Within PBE, Zr₄Co₇Ge₆ (Im-3m) is found to have a volume of 14 Å3/atom.

Within LDA, ZnInAlS4 (I-4) is found to have a volume of 21 Å3/atom.

wurtzite indium arsenide ((0001) plane strained biaxially by +1.5%) was studied in PBE, where its volume equals 30 Å3/atom. As measured, unstrained InAs (F-43m) has a volume of 27.79 Å³/atom (diffraction).

YSc₇N₈ (P2/m) was studied in PBEsol, where its volume equals 12 Å3/atom.

Zr2NTe (P4/mmm) was studied in PBE, where its volume equals 20 Å3/atom.

Within PET-MAD-S 1.6+D3(BJ) (machine-learned potential), Zn2AsBr (P2) (-0.8% biaxial strain in the (001) plane) is found to have a volume of 22 Å3/atom.

Within PET-OMat-S (machine-learned potential), MnFeNi (P3m1) (-2.25% uniaxial strain along [0001]) is found to have a volume of 11 Å3/atom.

Within PBEsol, AgCu₂Sn (Pmmn) is found to have a volume of 15 Å3/atom.

Within PBE, YSc₂N₃ (C2/m) is found to have a volume of 13 Å3/atom.

Within PBEsol, TaSF₂ (P4/mmm) ((001) plane strained biaxially by +2%) is found to have a volume of 20 Å3/atom.

Within PET-OMat-S+D3(BJ) (machine-learned potential), ordered W₀.₂₅Mo₀.₇₅S₂ (Imm2) is found to have a volume of 18 Å3/atom.

Within PBE, NiPt3Ge2Si2 (Pm) is found to have a volume of 15 Å3/atom.

RuTiS₄ (Cmmm) was studied in PET-OMat-S (machine-learned potential), where its volume equals 19 Å3/atom.

Within rSCAN, ordered Ga₀.₅Al₀.₅As₀.₅Sb₀.₅ (P3m1) is found to have a volume of 26 Å3/atom.

B2 PdTi (Pm-3m) was studied in PBEsol, where its volume equals 15 Å3/atom. As measured, it has a volume of 16.08 Å³/atom (diffraction).

Within SevenNet-l3i5 (machine-learned potential), MgCdZnO₃ (Cm) ((001) plane strained biaxially by -3%) is found to have a volume of 13 Å3/atom.